Computed values

## Li2MnGeSe4 in Pc
r²SCAN results
mean net atomic charge of Li from Bader analysis: 0.88 e
mean net atomic charge of Mn from Bader analysis: 1.14 e
mean net atomic charge of Ge from Bader analysis: 1.09 e
mean net atomic charge of Se from Bader analysis: -1.00 e

## Th2U2N7 in Fd-3m
r²SCAN results
U–N nearest-neighbor distance: 2.16 Å
Th–N nearest-neighbor distance: 2.37 Å

## Ni6SnSe2 in I4mm
r²SCAN results
average Bader volume per Ni atom: 11.5 Å3
average Bader volume per Sn atom: 14.8 Å3
average Bader volume per Se atom: 20.5 Å3

## K2SnCl4·H2O in Pnma
r²SCAN results
volume: 22.8 Å3/atom
observed: volume = 22.12 Å³/atom (100 K, diffraction)

## zinc-blende copper(I) bromide
r²SCAN results
electron density-of-states effective mass: 0.20 m₀
effective density of states for electrons at T = 300 K: 2.2e+18 per cm³
effective mass (holes): 1.3 m₀
hole density-of-states effective mass: 3.4 m₀
valence-band effective DOS at 300 K: 1.6e+20 per cm³
energy separation between the two highest valence bands: 0.00 eV
observed: hole mass = 1.4 m_e (weighted average)

## Rb2YOsO6 in Fm-3m
r²SCAN results
Os–O nearest-neighbor distance: 1.89 Å
Y–O nearest-neighbor distance: 2.27 Å
Rb–O nearest-neighbor distance: 2.95 Å

## Ti2Ir5AlB2 in P4/mbm
r²SCAN results
absolute local spin moment on Ti including SOC: 0.35 μ_B

## C14H19N in P-1
r2SCAN+rVV10 results
C 2p electron count per atom (filled states): 2.9
occupied C 2p band center relative to the valence band maximum: -4.83 eV
H 1s electron count per atom (filled states): 0.7
occupied H 1s band center relative to the valence band maximum: -5.39 eV
N 2p electron count per atom (filled states): 3.9
occupied N 2p band center relative to the valence band maximum: -3.91 eV